Computed values

Task: estimate the PBEsol result for the (101) VTi<sub>2</sub>Ge<sub>2</sub> surface [P4/mbm] (9.3 Å film).
Answer: specific surface energy 2.30 J/m2

Task: estimate the PBEsol result for WLuO<sub>4</sub>Cl [P-1].
Answer: cell length a 6.027 Å, b 6.699 Å and lattice parameter c 6.731 Å
Experimentally, it has a = 5.929, c = 6.844 Å (single crystal, single-crystal X-ray diffraction, on the paper's own axes).

Task: estimate the r2SCAN result for SiGe [Cmc2<sub>1</sub>].
Answer: computed maximum bandgap in the neighbourhood of the Fermi energy 0.513 eV and computed HOMO-LUMO gap 0.513 eV
Measurements on Si0.5Ge0.5 (alloy, amorphous) find an optical gap of 1.45 eV (film, hydrogenated a-Si,Ge:H, about 50 at.% Ge, glow discharge, Tauc plot).

Task: estimate the PET-OMat-S (machine-learned potential) result for Co<sub>2</sub>Mn<sub>3</sub> [C2/c].
Answer: K<sub>0</sub> 142 GPa

Task: estimate the optB88-vdW result for a neutral Hf interstitial in Hf3Si2 [P4/mbm] (30-atom cell).
Answer: density of states within about 0.4 eV of the Fermi energy 0.499 states/eV per atom

Task: estimate the HSE06 result for the neutral point defect V<sub>Mg</sub> (site 3 of 3) in Cu<sub>4</sub>RhMg<sub>5</sub> [P4/mmm] (40-atom cell, from the pure elements) (remark: doubtful: it includes the strain energy of another functional's geometry).
Answer: energy of formation 2.50 eV

Q: What does HSE06 give for a (110) film of WRu2Si (about 8 Å thick (on the ordered crystal's own axes), with Fe for the outermost Ru) (remark: doubtful)?
A: The work function φ is 4.37 eV.

Q: What does vdW-DF3-opt2 give for the point defect Pb<sub>Ga</sub> in Ga<sub>3</sub>Zn<sub>3</sub>Hf [R-3m] (1 in 12) (remark: doubtful: it includes the strain energy of another functional's geometry)?
A: The substitution energy is 1.01 eV.

Task: estimate the MS-B86bl result for Cd substituting for Zn in CuZnAs [F-43m] (1 in 8).
Answer: density of states within about 0.4 eV of the Fermi energy 0.243 states/eV per atom

Task: estimate the HSE06 result for a thin film exposing the (110) face of AgIr<sub>2</sub>Mg<sub>3</sub> (about 11 Å thick (on the ordered crystal's own axes), with Pd for the outermost Ag).
Answer: work function φ 4.25 eV

Task: estimate the PET-OMat-S (machine-learned potential) result for the neutral point defect V<sub>Cu</sub> (site 3 of 4) in Cu<sub>7</sub>Ir [P4/mmm] (32-atom cell, Cu-rich).
Answer: energy of formation 1.31 eV

Q: What does r2SCAN give for Pt substituting for Ni in Rb2NiBr4Cl2 [I4/mmm] (1 in 4)?
A: The cell length a is 7.201 Å, the lattice parameter c is 10.33 Å, the ⟨d⟩ from the doped site to its 6 NNs is 2.437 Å and the relative change in volume per atom is 1.481 %.

Task: estimate the r2SCAN result for the neutral point defect V<sub>Si</sub> in NbTiSi<sub>2</sub>As<sub>2</sub> [P4mm] (24-atom cell).
Answer: mean outward relaxation of the nearest neighbours around the defect -0.009 Å and maximum atomic displacement in the host lattice 0.088 Å

Q: What does optB88-vdW give for a neutral Sn vacancy (12-fold site) in LaRhSn5 [P4/mmm] (28-atom cell, from the pure elements) (remark: doubtful: it includes the strain energy of another functional's geometry)?
A: The energy of formation is -0.19 eV.

Task: estimate the BEEF-vdW result for the (001) Ru<sub>2</sub>Cr surface [C2/m] (6.0 Å film).
Answer: computed bandgap 0.00 eV

Q: What does HSE06 give for the (001) face of celestine (strontium sulphate) (3.4 Å film)?
A: The E<sub>vac</sub> − E<sub>CBM</sub> is 1.88 eV.

Q: What does r2SCAN give for the neutral point defect V<sub>Mn</sub> in Pd<sub>6</sub>MnHf [P4/mmm] (32-atom cell, from the pure elements)?
A: The energy of formation is 2.68 eV.

Task: estimate the AM05 result for the (100) AlPtCa surface [P4/nmm] (8.4 Å film).
Answer: density of states within about 0.2 eV of the Fermi energy 0.458 states/eV per atom

Task: estimate the MACE-MPA-0 (machine-learned potential) result for TaNbMnRu3 [I4/mmm].
Answer: aggregate shear-wave velocity V<sub>S</sub> 2.474 km s⁻¹ and elastic-constant Debye temperature T<sub>D</sub> 333.2 K

Task: estimate the LDA result for the point defect Pd<sub>Cu</sub> in CuBaSi [P-6m2] (1 in 12).
Answer: density of states within about 0.4 eV of the Fermi energy 0.740 states/eV per atom

Q: What does HSE06 give for Ni<sub>2</sub>PtPdHf<sub>4</sub>Si<sub>4</sub> [Pm]?
A: The D<sub>calc</sub> is 10.02 g/cc, the average nearest-neighbor distance is 2.514 Å, the cell length a is 7.237 Å, the b is 4.179 Å, the lattice parameter c is 7.240 Å and the β (conventional cell) is 109.5 deg.

Task: estimate the HSE06 result for the (100) ScCaSe<sub>2</sub> surface [P4/nmm] (7.9 Å film).
Answer: work function φ 2.61 eV

Task: estimate the HSE06 result for the (11-20) surface of AuPd2InSn2 [P-3m1] (4.6 Å film).
Answer: density of states within about 0.2 eV of the Fermi energy 0.339 states/eV per atom

Task: estimate the r2SCAN result for the neutral point defect V<sub>N</sub> (site 2 of 2) in InScN<sub>2</sub> [Pmc2<sub>1</sub>] (32-atom cell).
Answer: total spin moment m<sub>s</sub> of the cell 1 μ_B and largest atomic spin magnetic moment 0.071 μ_B

Task: estimate the r2SCAN result for the (010) AlBiTe<sub>3</sub> surface [P2<sub>1</sub>/m] (4.1 Å film) (remark: doubtful: it includes the strain energy of another functional's geometry).
Answer: specific surface energy 0.16 J/m2

Q: What does PBEsol give for the (110) La<sub>3</sub>NPSb surface [P2<sub>1</sub>/m] (11.5 Å film)?
A: The valence band maximum below the vacuum level is 3.52 eV.

Q: What does HSE06+D3(BJ) give for a neutral Hf-on-V antisite in Hf2VS4Se2 [P-3m1] (36-atom cell, from the pure elements) (remark: doubtful: it includes the strain energy of another functional's geometry)?
A: The energy of formation is -2.38 eV.

Q: What does r2SCAN give for the (11-20) AuTi<sub>4</sub>AsN<sub>2</sub> surface [P-6m2] (7.7 Å film)?
A: The average nearest-neighbor distance is 2.183 Å, the film thickness (nucleus to nucleus) is 6.967 Å and the shortest interatomic distance is 1.939 Å.

Task: estimate the r2SCAN result for the point defect Sn<sub>Al</sub> in Al<sub>2</sub>RhZr [P4/mmm] (1 in 16).
Answer: cell length a 3.030 Å, lattice parameter c 7.097 Å, ⟨d⟩ from the doped site to its 4 NNs 2.694 Å and relative change in volume per atom 1.321 %

Task: estimate the HSE06 result for a neutral Cu interstitial in InGa2AlAs4 [C2/m] (32-atom cell, from the pure elements) (remark: doubtful: it includes the strain energy of another functional's geometry).
Answer: energy of formation -0.35 eV

Task: estimate the HSE06+D3 result for a two-dimensional crystal of Sn<sub>2</sub>TeSe<sub>6</sub> [C2/m] (2 layers).
Answer: cleaving energy 0.22 J/m2

Q: What does PBEsol give for a thin film exposing the (0001) face of Zn<sub>3</sub>Au<sub>3</sub>Ca (about 10 Å thick (on the ordered crystal's own axes))?
A: The computed bandgap is 0.00 eV.